DFT results

Q: What does r²SCAN give for 3C-SiC (space group F-43m) (-0.75% uniaxial strain along [110])?
A: The computed electronic band gap is 1.66 eV.
Experiment gives unstrained SiC (3C, F-43m) a band gap of 2.36 eV (300 K).

Q: What does PBE give for monoclinic ZrTi5N6 (space group No. 12) (+1.5% [100] uniaxial strain)?
A: The V/N is 10.2 A^3/atom.

Task: estimate the PBEsol result for 2H-Ge ((10-10) plane strained biaxially by +3.6%, remaining dimensions unchanged).
Answer: computed electronic band gap 0.00 eV

Q: What does rev-vdW-DF2 give for BN (space group P-6m2) (+2% biaxial strain in the (0001) plane)?
A: The E_strained − E_unstrained is 22.64 meV per atom and the ⟨σ_∥⟩ (tension positive) is 19.62 GPa.

Task: estimate the PBE result for CoF2 (space group P42/mnm).
Answer: maximum site-projected spin moment 2.590 Bohr magnetons
Experimentally, CoF2 (P42/mnm) has an ordered moment of 2.57 μB (for Co, at a low temperature).

Q: What does PBE0@PBE give for monoclinic WSTe (space group No. 6) (ε_biax = -1% in the (001) plane)?
A: The computed electronic band gap is 1.78 eV.

Task: estimate the MACE-MPA-0 (machine-learned potential) result for tetragonal ordered SnSe0.2Te0.8 (space group No. 139).
Answer: G_VRH 19.98 GPa, Hill Young's modulus E_H 51.08 GPa, C11 64.35 GPa, C12 41.13 GPa, C13 9.45 GPa and C33 96.83 GPa

Q: What does PBEsol give for fcc Ir?
A: The near-Fermi-level density of states (DOS, window half-width ≈ 0.2 eV) is 0.898 states/eV per atom, the average electron speed at the Fermi level is 8.019 10⁵ m/s, the G_VRH is 242.5 GPa, the Hill Young's modulus E_H is 602.9 GPa, the C11 is 644.8 GPa and the C12 is 263.9 GPa.
Experiment gives it a shear modulus of 217 GPa, a Young's modulus of 524 GPa (fcc), a C11 of 580 GPa (single crystal, 300 K) and a C12 of 242 GPa (single crystal, 300 K).

Task: estimate the LDA result for trigonal HfSnTiN3 (space group No. 156).
Answer: formation energy per atom -1.55 eV/atom

Q: What does PBE+D3(BJ) give for monoclinic As2Te3 (space group No. 12)?
A: The ρ is 6.444 g/cm^3, the average nearest-neighbor distance is 2.746 Å, the lattice constant a is 14.08 Å, the lattice parameter b is 4.034 Å, the c lattice constant is 9.726 Å and the β (conventional cell) is 96.22 deg.
When it is measured, the density is 6 g/cm³ (300 K) and a = 14.4 Å (300 K, on the paper's own axes).

Task: estimate the BLYP result for trigonal TiCrS2 (space group No. 164).
Answer: V/N 16.6 A^3/atom

Q: What does PBE+U give for rhombohedral LiMg2Mn3O8 (space group No. 160)?
A: The maximum site-projected spin moment is 3.510 Bohr magnetons.

Task: estimate the AM05 result for cubic MoTe2 (space group No. 205).
Answer: net magnetization 0.66 μ_B/atom

Task: estimate the PBE result for hexagonal MgAu2Al (space group No. 194) (-1% [0001] uniaxial strain).
Answer: V/N 18.3 A^3/atom

Q: What does PBEsol give for cubic NbCo (space group No. 221)?
A: The V/N is 14.0 A^3/atom.

Q: What does PBE give for Na2PF (space group P-6m2) (at 5 GPa)?
A: The computed electronic band gap is 0.00 eV.